* Sc-substituted GaN in the layered hexagonal phase, kept flat, with Sc at 50% cation-site occupancy, zero pressure, one Ga24Sc24N48 SQS: DFT-LDA lattice constant a 3.491 Å, unit-cell parameter c 4.442 Å
* zincblende Ga0.75Sc0.25N with 33.3% Al cation substitution, zero pressure, one Ga20Al16Sc12N48 SQS: r²SCAN+rVV10 lattice constant a 4.541 Å
* zinc and titanium co-doped AlN, rocksalt phase, at 8.33% and 8.33% of the cation sites, respectively, zero pressure, one Al40Zn4Ti4N48 SQS: DFT-LDA (remark: not checked against measurements) lattice constant a 4.053 Å
* La2IrIn8 (space group P4/mmm, #123): DFT (r2SCAN) a 4.731 Å, c-axis length 12.405 Å; vs lab value: a = 4.706, c = 12.312 Å (293 K, diffraction)